Simulation summary

GaZnGeN3 in P2, No. 3, spin-restricted; HSE06; calculated E_g (direct): 2.11 eV; volumetric mass density: 6.07 g/cm3 [experimental value: GaZnGeN3 (alloy, P63mc): band gap = 3.03 eV (diffuse reflectance)]
Na2CaTa2Nb2O8 in Amm2; HSE06; calculated E_g (direct): 2.44 eV; volumetric mass density: 7.28 g/cm3; energy above the convex hull of competing phases: 50 meV per atom
HgNa2GeS4 in Pmn21, No. 31; HSE06; calculated E_g (direct): 2.48 eV
VO in P-1, No. 2; SCAN; calculated E_g (direct): 0.49 eV
HgGeS in Pmn21, No. 31; HSE06; calculated E_g (direct): 0.33 eV
RuMgSe4 in Pna21, No. 33; r2SCAN; calculated E_g (direct): 0.60 eV
Te2Se in C2, No. 5; HSE06; calculated E_g (direct): 1.23 eV
W2HfO8 in P213, No. 198; HSE06; calculated E_g (direct): 5.54 eV
HfBr2 in P63/mmc, No. 194; HSE06+D3; calculated E_g (direct): 1.99 eV; volumetric mass density: 8.18 g/cm3; energy above the convex hull of competing phases: 9 meV per atom
In2O3 in Pbcn, No. 60; HSE06; calculated E_g (direct): 2.48 eV; calculated band gap including spin-orbit coupling: 2.48 eV [experimental value: In2O3 (bixbyite, Ia-3): band gap = 2.9 eV (direct); In2O3 (cubic, Ia-3): band gap = 2.8 eV]
Zn3BeS4 in Pmn21; HSE06; calculated E_g (direct): 4.04 eV
RhKTe2 in R-3m, No. 166; HSE06; calculated E_g (direct): 1.37 eV; calculated band gap including spin-orbit coupling: 0.64 eV
Mg2CdV2O8 in P21/c; r2SCANh; calculated E_g (direct): 4.07 eV; volumetric mass density: 3.90 g/cm3; energy above the convex hull of competing phases: 55 meV per atom
SnGa2ZnP4 in I-4, No. 82; HSE06+D3; calculated E_g (direct): 2.03 eV; calculated band gap including spin-orbit coupling: 1.88 eV; volumetric mass density: 4.48 g/cm3; energy above the convex hull of competing phases: 4 meV per atom
Ga3SiAsTeSe2 in P3m1, No. 156; vdW-DF3-opt2; calculated E_g (direct): 0.36 eV
Mg5SnO10B2 in P2/m, No. 10; HSE06; calculated E_g (direct): 3.28 eV
Ca2LaInTe4 in I4/mmm; HSE06; calculated E_g (direct): 1.17 eV
CsRbAl6Ge2Sb4 in C2/c; HSE06; calculated E_g (direct): 0.46 eV; calculated band gap including spin-orbit coupling: 0.37 eV; volumetric mass density: 4.16 g/cm3; energy above the convex hull of competing phases: 83 meV per atom
CuBiO2 in Pbca, No. 61; r2SCAN+U; calculated E_g (direct): 1.93 eV
TaON in Pca21, No. 29; r2SCANh; calculated E_g (direct): 2.85 eV; calculated band gap including spin-orbit coupling: 2.85 eV; volumetric mass density: 11.30 g/cm3; energy above the convex hull of competing phases: 60 meV per atom [experimental value: TaON (C2/m): smallest direct gap = 2.59 eV (powder, optical); TaON (P21/c): band gap = 2.5 eV]
NaLiMgO4 in Imma, No. 74; r2SCANh; calculated E_g (direct): 3.15 eV; volumetric mass density: 2.67 g/cm3; energy above the convex hull of competing phases: 322 meV per atom
ZnTiSb2 in I-42d, No. 122; r2SCANh; calculated E_g (direct): 1.47 eV; calculated band gap including spin-orbit coupling: 1.01 eV; volumetric mass density: 5.01 g/cm3; energy above the convex hull of competing phases: 341 meV per atom
Ti2Bi2O7 in P41, No. 76; r2SCANh; calculated E_g (direct): 3.81 eV; calculated band gap including spin-orbit coupling: 3.45 eV; volumetric mass density: 7.32 g/cm3; energy above the convex hull of competing phases: 33 meV per atom [experimental value: Ti2Bi2O7 (Fd-3m): band gap = 3.0 eV; Ti2Bi2O7 (pyrochlore, Fd-3m): band gap = 2.8 eV (approximate)]
IrMgY2NaH12 in R3m, No. 160; r2SCANh; calculated E_g (direct): 3.40 eV; volumetric mass density: 4.20 g/cm3; energy above the convex hull of competing phases: 168 meV per atom